We ran PBE on a neutral Zr vacancy in ZrO2 [P42/nmc] (24-atom cell) and found that its calculated widest gap near the Fermi level is 2.987 eV and its calculated gap between filled and empty levels is 0.300 eV. When undoped ZrO2 (tetragonal, P42/nmc) is measured, the band gap is 5.8 eV.
When aluminum arsenide (AlAs) [Cmc2_1, No. 36] is calculated with LDA (remark: doubtful), the volume is 22.4 Å³ per atom. In the lab, AlAs (F-43m) shows a volume of 22.67 Å³/atom (diffraction).
We ran PBEsol on rutile TiO2 [P42/mnm] and found that its lattice constant a is 4.598 Å and its lattice constant c is 2.947 Å. In experiments on it, a = 4.584, c = 2.953 Å (rutile).
When an atomically thin sheet of BiSbSeTe2 [P2/m, No. 10] (3-layer stack) is calculated with HSE03, the ionization potential is 5.06 eV.
When a Nb atom occupying a W lattice site (next to 6 Se) in WMoSSe3 [P3m1, No. 156] (Nb doping level: 25%) is calculated with rev-vdW-DF2, the calculated gap between filled and empty levels is 0.000 eV.
When NaBi3(0001) [P6_3/mmc, No. 194] (thickness t = 5.6 Å) is calculated with PBEsol, the density of states within about 0.2 eV of the Fermi level is 0.628 states/eV per atom.
When Ag2CuAl [Cm, No. 8] is calculated with PBEsol, the formation energy is -0.08 eV per atom.
We ran optB88-vdW on Pd2TeS3 [P2_1, No. 4] and found that its density of states within about 0.4 eV of the Fermi level is 0.598 states/eV per atom.